Calculated properties

Calculations on monoclinic Ag₂Mg₂Fe(PO₄)₃ (space group #15) with r2SCAN+U yield a volume of 11 Å³/atom.
Calculations on monoclinic As₂O₂S (space group #7) with r2SCAN+rVV10 yield a density of 3.34 g/cm³, an energy above competing phases of 30 meV/atom and a cohesive energy of 3.87 eV/atom.
Calculations on monoclinic Sr₂TmTaO₆ (space group #14) with r²SCAN yield a volume of 14 Å³/atom. Experimentally, it has a volume of 13.90 Å³/atom (diffraction).
With r2SCAN+U, we obtain for PbCu2O2 (space group C2/c) (temperature: 300) a lattice thermal conductivity in its best direction at 300 K by the Boltzmann equation in r2SCAN+U of 3.33 W/(m K), a mean lattice thermal conductivity with one isotope of each element at 300 K by the Boltzmann equation in r2SCAN+U of 2.78 W/(m K), a share of the heat-carrying phonons' scattering that is by four-phonon collisions at 300 K by the Boltzmann equation in r2SCAN+U of 21.6 %, a free path beyond which half of the heat is carried at 300 K by the Boltzmann equation in r2SCAN+U of 18.1 nm, a lattice thermal conductivity along a at 300 K by the Boltzmann equation in r2SCAN+U of 3.24 W/(m K) and a lattice thermal conductivity along b at 300 K by the Boltzmann equation in r2SCAN+U of 2.47 W/(m K).
Calculations on monoclinic Mn₂Al₃Ge (space group #4) with r²SCAN yield a density of 5.13 g/cm³, a cohesive energy of 3.68 eV/atom and a states at Fermi level of 0.312 per eV per atom.
Calculations on rhombohedral AgBe₃AlO₅ (space group #166) (temperature: 300) with Boltzmann equation in the hybrid HSE06 yield a mean width of the phonons, as a share of their frequency, in HSE06 at 300 K of 0.5 % and a share of the lattice thermal conductivity that is tunnelling between modes at 300 K by the Boltzmann equation in HSE06 of 1.00 %.
With Boltzmann equation in PET-OMat, on a structure that the potential relaxed and DFT didn't, we obtain for rhombohedral BaVB₂O₆ (space group #148) (temperature: 300, grain: 50) a share of the lattice thermal conductivity that is tunnelling between modes at 300 K by the Boltzmann equation in a learned potential of 18.70 %, a share of the heat-carrying phonons' scattering that is by four-phonon collisions at 300 K by the Boltzmann equation in a learned potential of 14.8 %, a free path beyond which half of the heat is carried at 300 K by the Boltzmann equation in a learned potential of 3.2 nm, a lattice thermal conductivity along a at 300 K by the Boltzmann equation in a learned potential of 2.94 W/(m K), a lattice thermal conductivity along b at 300 K by the Boltzmann equation in a learned potential of 2.94 W/(m K) and a lattice thermal conductivity along c at 300 K by the Boltzmann equation in a learned potential of 1.60 W/(m K).
Calculations on ZnSnO2 (space group C2/m) with AMSET without the carriers' screening of phonons (r2SCAN's bands fitted to HSE06's, with spin-orbit coupling) yield a mobility of holes at 900 K by AMSET of 0.0 cm²/(V s), a peak power factor with holes at 900 K by AMSET of 3.3 μW/(cm K²), a Seebeck coefficient with 10¹⁹ holes per cm³ at 900 K by AMSET of 616 μV/K, a peak figure of merit with holes at 900 K for an assumed lattice of 0.27, a mobility of holes at 900 K by AMSET along the second-best axis of 0.0 cm²/(V s) and a rate at which polar phonons scatter holes in the pure crystal at 900 K of 764.6 per ps.
With r²SCAN, we obtain for rhombohedral AgVO₃ (space group #161) a calculated band gap of 1.8 eV.
With r²SCAN, we obtain for the (100) surface plane of orthorhombic Cu₂Pt₄SiB₂S₁₀ (space group #53) a surface energy of 0.8 J/m2.
Calculations on monoclinic GdNbO₃ (space group #4) with r²SCAN yield a net magnetic moment of 0.0 μB/atom.
Calculations on monoclinic MnV₅O₁₂ (space group #6) with r2SCANh yield a formation energy of -2.6 eV/atom.